Calculations on Al<sub>3</sub>Rh (space group Pnma) with PBEsol yield an enthalpy of formation of -0.64 eV atom⁻¹. With PBEsol, we obtain for Al<sub>2</sub>Pd<sub>6</sub>Pt<sub>3</sub>Ni<sub>5</sub> (space group C2) a cell volume per atom of 13.2 Å³/atom. Experimentally, Nb2BaO6 (C2221) has a band gap of 3.84 eV (powder, diffuse reflectance). Calculations on Nb<sub>2</sub>BaO<sub>6</sub> (space group Pbam) with HSEsol yield a calculated min. direct gap of 4.677 eV. Calculations on AlInSrTe<sub>4</sub>(100) (space group P4/nbm) (12.4 Å thick film) with HSE12 yield an ionization potential (IP) of 6.20 eV. Calculations on InSbTe2 (space group R-3m) with LDA yield an enthalpy of formation of -0.18 eV atom⁻¹. Calculations on Cd<sub>In</sub> in InIr<sub>2</sub>U<sub>2</sub> (space group P4/mbm) (sublattice concentration 1/6) with PBEsol yield an electronic density of states near the Fermi level (within about 0.4 eV) of 2.295 states/eV per atom, a spin polarization near the Fermi level of 18.90 % and a largest local spin magnetic moment μ<sub>spin</sub> of 0.404 μ_B. Calculations on Li<sub>Ag</sub> in AlCu<sub>5</sub>AgPt (space group R3m) (sublattice concentration 1/4) with MACE-MPA-0 (machine-learned potential) yield a substitution energy E<sub>sub</sub> of -0.93 eV. With N12, we obtain for CuSrGe(11-20) (space group P6<sub>3</sub>/mmc) (8.3 Å thick film) a work function φ of 3.12 eV. Calculations on v<sub>C</sub><sup>0</sup> (next to 2 Al, 1 Ti and 3 V) in V<sub>2</sub>AlTiC<sub>4</sub> (space group P-1) (relative to the pure elements, supercell of 32 atoms) with r2SCAN yield a defect formation energy of -0.32 eV. With rVV10, we obtain for V<sub>S</sub><sup>0</sup> (site 2 of 3) in Pt<sub>2</sub>Ti<sub>2</sub>S<sub>3</sub>Se<sub>5</sub> (space group Pm) (24-atom host supercell) an electronic density of states near the Fermi level (within about 0.4 eV) of 0.424 states/eV per atom. With HISS, we obtain for ErNaCl<sub>4</sub> (space group P2/c) a magnetic moment per atom of 0.50 μ_B/atom. Calculations on NiTlO<sub>3</sub>(001) (space group Pnma) (5.2 Å thick film) with PBEsol yield a work function φ of 5.66 eV. Calculations on Cd<sub>5</sub>Zn<sub>3</sub>SeTe<sub>7</sub> (space group Pmm2) with SevenNet-0 (machine-learned potential) yield a speed of sound (shear waves, polycrystal) of 1.422 km/s and a Debye temperature from elastic constants of 148.9 K. Calculations on In<sub>2</sub>Pd<sub>7</sub>Ba<sub>3</sub> (space group C2/m) with SCAN+rVV10 yield an electronic density of states near the Fermi level (within about 0.4 eV) of 0.408 states/eV per atom. With WC, we obtain for Cu<sub>Al</sub> in AlV<sub>2</sub>C MAX phase (with 25% copper) an electronic density of states near the Fermi level (within about 0.4 eV) of 0.576 states/eV per atom. Calculations on Hf<sub>Au</sub> in L12 CuAu<sub>3</sub> (sublattice concentration 1/24) with PBEsol yield an electronic density of states near the Fermi level (within about 0.4 eV) of 0.350 states/eV per atom.